Simulation summary

Bi₂Pd₉Pt (#123), neutral point defect Va_Bi, 24-atom cell, μi = μi(pure element) by DFT (PBEsol) -> ΔEf 2.8 eV
Pt₂CoFe₉ (#123), point defect Ag_Fe (site 3 of 4), sublattice concentration 1/18 by PET-OMat-S (machine-learned potential) -> substitution energy E_sub 0.9 eV
SbTe (#164), point defect Ga_Sb (site 2 of 3), 16.7% Ga-doped by r²SCAN+D3(BJ) -> cell parameter a 4.226 angstrom, lattice parameter c 24.07 angstrom, average distance from the dopant site to its 6 nearest neighbors 2.902 angstrom, change in cell volume per atom -3.538 %
SnGe4Se4Te (R3m) by DFT (PBEsol) -> Hill shear modulus 29.63 GPa, aggregate Young's modulus Y (VRH) 73.39 GPa, c11 106.5 GPa, c12 23.26 GPa, c13 30.12 GPa
Cu₃PS₂Se₂ (#31), point defect Sb_Se (site 1 of 2), sublattice concentration 1/8 by r2SCAN meta-GGA (remark: doubtful: the moment doesn't fit the electron count, so bands are partly filled on this k-mesh) -> cell spin magnetic moment 0.852 μB, highest spin moment of any atom 0.160 μB
In₅CuSe₈ (#5) by WC -> calculated energy gap between occupied and unoccupied states 0.017 eV
V₉Te₇Se (#1) by MACE-MPA-0 (machine-learned potential) -> formation enthalpy -0.4 eV atom⁻¹
AlZn₂Pt₄La (#166) by rev-vdW-DF2 -> DOS near EF (about ±0.4 eV) 0.431 states/eV per atom
SrCa3Ag4 (Pmm2), neutral Sr vacancy, 32-atom cell by r2SCAN meta-GGA -> DOS near EF (about ±0.4 eV) 0.522 states/eV per atom
RbNa2SbO4 (I-42m), (100) surface, 14.9 Å film by r2SCAN meta-GGA -> surface energy per unit area 0.6 J m-2
ZnLaMg(101̄0) surface (#189), 12.7 Å thin film by DFT (PBEsol) -> WF 2.9 eV
K₃OBr (#127) by CAM-B3LYP -> calculated maximum gap around the Fermi energy 5.062 eV, calculated energy gap between occupied and unoccupied states 5.062 eV
SnGe₁₄Si (#156), point defect N_Ge (site 13 of 14), 7.14% N-doped by LAK -> calculated energy gap between occupied and unoccupied states 0.000 eV
Pb₅CdS₆ (#12) by r2SCAN meta-GGA -> average volume per atom 26 Å³ per atom
PdAsO4 (I41md), Pb substituting for As, 1 in 6 by HSE12 -> DOS near EF (about ±0.4 eV) 0.143 states/eV per atom
Ti3TaAl4 (P4/mmm) by r²SCAN-L -> DOS near EF (about ±0.4 eV) 0.759 states/eV per atom
CdHgZnS3 (P3m1), neutral F interstitial, 24-atom cell by r²SCAN+D3(BJ) (remark: doubtful) -> cell spin magnetic moment 0.468 μB, highest spin moment of any atom 0.041 μB
MgAgCuIn (F-43m), (110) surface, 6.9 Å film by TM (remark: doubtful) -> DOS near EF (about ±0.2 eV) 0.346 states/eV per atom
B4 ZnO, point defect H_O, sublattice concentration 1/24 by DFT-LDA -> calculated maximum gap around the Fermi energy 1.157 eV, calculated energy gap between occupied and unoccupied states 0.000 eV; vs expt.: undoped ZnO (P63mc): band gap 3.4 eV
CuPt₂ (#2), neutral point defect Va_Pt (site 2 of 4), supercell size: 36 atoms, chemical potential limit: Pt-rich by DFT (PBEsol) -> ΔEf 1.5 eV
GaInPSb (#115), point defect Ge_Sb (next to 4 Ga), sublattice concentration 1/8 by r2SCAN meta-GGA -> substitution energy E_sub 0.6 eV
Pd3Sn2S2 (I213), neutral Sn-on-S antisite, 28-atom cell by PBEsol+DMFT -> long-time d-shell moment in the paramagnet (maximum over sites) 0.029 μB, highest instantaneous on-site magnetic moment of the d electrons 0.794 μB
Mo₂TiSi₂C₅ (#160), neutral point defect Va_Si (site 1 of 2), calculated in a cell of 40 atoms by HSEsol -> DOS near EF (about ±0.4 eV) 0.301 states/eV per atom
Ba2Pd4AuSn3 (P-4m2), neutral Au vacancy, 40-atom cell by r2SCAN meta-GGA -> DOS near EF (about ±0.4 eV) 0.522 states/eV per atom
MoSi₂O₆ (#15) by vdW-DF-cx (remark: doubtful: it includes the strain energy of another functional's geometry) -> formation enthalpy -2.4 eV atom⁻¹
Al₂GaB₂As₅ (#160) by DFT (PBEsol) -> bulk modulus B 86 GPa
Co₃Se₄O₁₀Cl₂ (#12), point defect Li_Co (site 1 of 2), sublattice concentration 1/6 by DFT (PBEsol) -> cell spin magnetic moment 16 μB, highest spin moment of any atom 2.587 μB
PtCo (#129) by DFT-LDA (remark: doubtful: it includes the strain energy of another functional's geometry) -> formation enthalpy 0.0 eV atom⁻¹; vs expt.: PtCo (P4/mmm): formation enthalpy -25 kJ/mol, or -0.13 eV/atom (thermochemical compilation)
FeSb2O6 (P42/mnm), (100) surface, 9.4 Å film by HISS (remark: doubtful: the result may have an error that comes from the set-up or the analysis) -> highest spin moment of any atom 4.079 μB
chalcopyrite InAgTe₂, point defect S_Te, sublattice concentration 1/16 by MACE-MPA-0 (machine-learned potential) -> substitution energy E_sub -0.1 eV
Pt₂CoCr (#123), neutral point defect Pt_Cr, calculated in a cell of 32 atoms by DFT (PBEsol) (remark: doubtful) -> DOS near EF (about ±0.4 eV) 1.085 states/eV per atom, electron spin polarization in an energy window around EF 69.87 %, cell spin magnetic moment 4.21 μB, highest spin moment of any atom 2.611 μB
Ru2Co3 (C2/m), (100) surface, 7.2 Å film by DFT (PBEsol) -> surface energy per unit area 3.3 J m-2